Task: estimate the PBE result for cubic SrF2.
Answer: calculated smallest valence-to-conduction band separation at the same k-point 6.88 eV

Task: estimate the r2SCAN result for B2O3 in Cc, monoclinic.
Answer: calculated smallest valence-to-conduction band separation at the same k-point 7.26 eV

In experiments on CsCdBr3 (P63/mmc), the optical gap is 4.1 eV (experimental value quoted from earlier work) and the density is 4.77 g/cm³ (hexagonal).
Q: What does HSE06 give for CsCdBr3 in P63/mmc?
A: The calculated smallest valence-to-conduction band separation at the same k-point is 4.17 eV, the D_calc is 4.38 g/cc and the decomposition energy (negative if stable) is -5 meV per atom.

In the lab, Tl3TaS4 (I-43m) shows a band gap of 2.7 eV (optical absorption edge).
Task: estimate the HSE06 result for Tl3TaS4 in P-43m, cubic.
Answer: calculated smallest valence-to-conduction band separation at the same k-point 4.14 eV

Q: What does r2SCAN+U+rVV10 give for Mn2Pt3O8 in C2/m, monoclinic?
A: The calculated smallest valence-to-conduction band separation at the same k-point is 1.92 eV.

Q: What does r2SCAN+rVV10 give for ordered Au2I2.5Br0.5 in P1, triclinic?
A: The calculated smallest valence-to-conduction band separation at the same k-point is 0.60 eV.

Measurements on CdIn2Te4 (I-4) find a smallest direct gap of 1.25 eV.
Task: estimate the HSE06 result for defect stannite CdIn2Te4.
Answer: calculated smallest valence-to-conduction band separation at the same k-point 1.35 eV

Q: What does HSE06 give for RbAuCl3 in C2/m?
A: The calculated smallest valence-to-conduction band separation at the same k-point is 0.98 eV and the calculated band gap with SOC is 0.87 eV.

Q: What does HSE06 give for SrThF6 in Cmmm, orthorhombic?
A: The calculated smallest valence-to-conduction band separation at the same k-point is 8.92 eV.

Task: estimate the r2SCAN+U result for Rb3Co2O5 in P1, triclinic.
Answer: calculated smallest valence-to-conduction band separation at the same k-point 1.71 eV

Q: What does HSE06 give for CsAsF4 in C2, monoclinic?
A: The calculated smallest valence-to-conduction band separation at the same k-point is 6.27 eV.

Measurements on MgCr2O4 (Fd-3m) find a band gap of 3.47 eV (nanostructure, UV-vis absorbance).
Q: What does r2SCAN+rVV10 give for MgCr2O4 in Fd-3m, cubic?
A: The calculated smallest valence-to-conduction band separation at the same k-point is 2.78 eV.

Task: estimate the HSE06 result for KNaO in P-43m, cubic.
Answer: calculated smallest valence-to-conduction band separation at the same k-point 3.35 eV

When KBF4 (orthorhombic, Pnma) is measured, the density is 2.498 g/cm³ (293 K).
Q: What does HSE06 give for KBF4 in P-43m, cubic?
A: The calculated smallest valence-to-conduction band separation at the same k-point is 9.68 eV, the D_calc is 2.13 g/cc and the decomposition energy (negative if stable) is 46 meV per atom.

Q: What does HSE06 give for ordered Sr0.5Ca0.5Cu2S2 in P-3m1, trigonal?
A: The calculated smallest valence-to-conduction band separation at the same k-point is 2.31 eV.

Task: estimate the PBE result for Mg3SiTe in R3c, rhombohedral.
Answer: calculated smallest valence-to-conduction band separation at the same k-point 0.32 eV

Task: estimate the HSE06 result for Li2Pt(OH)6 in P-31m, trigonal.
Answer: calculated smallest valence-to-conduction band separation at the same k-point 4.55 eV

Q: What does HSEsol give for Ba2SiTeS3 in P2_1/m, monoclinic?
A: The calculated smallest valence-to-conduction band separation at the same k-point is 3.24 eV, the calculated band gap with SOC is 3.00 eV, the D_calc is 4.28 g/cc and the decomposition energy (negative if stable) is 19 meV per atom.

Q: What does r2SCAN give for FeAl2CrO6 in R3?
A: The calculated smallest valence-to-conduction band separation at the same k-point is 1.41 eV.

Q: What does r2SCAN give for CsCdI3 in Pm-3m, cubic?
A: The calculated smallest valence-to-conduction band separation at the same k-point is 0.60 eV.

In experiments on TiIrSb (F-43m), the smallest direct gap is 2.4 eV (powder, diffuse reflectance).
Task: estimate the HSE06 result for half-Heusler TiIrSb.
Answer: calculated smallest valence-to-conduction band separation at the same k-point 2.54 eV

Task: estimate the HSE06 result for SnIr2Se5 in P2/m, monoclinic.
Answer: calculated smallest valence-to-conduction band separation at the same k-point 1.41 eV

Task: estimate the HSE06 result for SnI3 in R-3, rhombohedral.
Answer: calculated smallest valence-to-conduction band separation at the same k-point 1.03 eV

Q: What does r2SCAN give for KAgF5 in P2_1, monoclinic?
A: The calculated smallest valence-to-conduction band separation at the same k-point is 0.99 eV.